When BaHg2Pb2 [I4/mmm] is calculated with DFT (r2SCAN), the volume is 32 Å³ per atom.

When SrZnSnSe4 [Ama2] is calculated with r2SCAN+rVV10, the volume is 28 Å³ per atom.

We ran r2SCAN+rVV10 on Ag2ZnBr3Cl [Pmn21] and found that its volume is 27 Å³ per atom.

When CaWN3 [P1] is calculated with DFT (r2SCAN), the volume is 14 Å³ per atom.

When SnZnPt [#216] is calculated with r2SCAN+rVV10, the volume is 19 Å³ per atom.

We ran r2SCAN+rVV10 on Cd₄CsSb₂I₃ [#115] and found that its volume is 39 Å³ per atom.

When YLi₃Sb₂ [#164] is calculated with hybrid DFT (HSE06), the volume is 21 Å³ per atom.

When cadmium selenocyanate [#14] is calculated with DFT (r2SCAN), the volume is 21 Å³ per atom.

We ran DFT (r2SCAN) on Sn₂Ir [#140] and found that its volume is 20 Å³ per atom. When Sn2Ir (Fm-3m) is measured, the volume is 21.22 Å³/atom (diffraction).

When LuWSe2Br3 [P3] is calculated with r2SCAN+rVV10, the volume is 28 Å³ per atom.

We ran DFT (r2SCAN) on CsBaNiGa [Cmcm] and found that its volume is 44 Å³ per atom.

When ScBiO₄ [#15] is calculated with DFT (r2SCAN), the volume is 12 Å³ per atom.

We ran DFT (PBEsol) on AuBa₂Li₇ [#38] and found that its volume is 26 Å³ per atom.

When Zr5Ga3 [P63/mcm] is calculated with DFT (r2SCAN), the volume is 20 Å³ per atom.

We ran DFT (PBE) on AuBaLiSb₂ [#129] and found that its volume is 27 Å³ per atom.

When Ga₂NaGe₂ [#164] is calculated with DFT (PBE), the volume is 23 Å³ per atom.